Computed values

Calculations on Ba2Cu2S3 (space group C2/m, no. 12) with DD-r²SCANH with spin-orbit coupling yield a computed band gap of 1.73 eV.

With DFT-HSE06, we obtain for Ba7BiRu16O48 (space group P31m, no. 157) a computed band gap of 1.46 eV.

Calculations on SrAg2O2 (space group I41/amd, no. 141) (nonmagnetic calculation) with DFT-r2SCAN yield a computed band gap of 1.79 eV.

Calculations on TlScS2 (space group P63/mmc, no. 194) with DFT-HSE06 yield a computed band gap of 1.44 eV. Measurements on it find a band gap of 1.51 eV (optical).

Calculations on Na24Er7SbBr48 (space group P-1, no. 2) with r²SCAN+rVV10 (remark: 4f levels left out) yield a computed band gap of 3.61 eV.

Calculations on Mn(IO3)2 (space group P21, no. 4) with DFT-HSE06 yield a computed band gap of 3.80 eV.

Calculations on Hf5CN4 (space group R-3m, no. 166) with DFT-HSE06 yield a computed band gap of 0.00 eV.

With DFT-HSE06, we obtain for Na2HgO2 (space group I4/mmm, no. 139) a computed band gap of 3.07 eV.

With DFT-r2SCAN, we obtain for Zr15Fe16Co16 (space group Imm2, no. 44) (nonmagnetic calculation) a computed band gap of 0.00 eV.

With r²SCAN+rVV10, we obtain for Mg5O4(OH)2 (space group P-3m1, no. 164) a computed band gap of 4.94 eV.

With vdW-DF3-opt2, we obtain for SiSe (space group Pnma) a computed band gap of 0.00 eV.

Calculations on MgF2 (space group Pa-3) with DFT-HSE06 yield a computed band gap of 9.39 eV. In the lab, MgF2 (P42/mnm) shows an optical gap of 11.8 eV (single crystal, approximate one-photon absorption edge).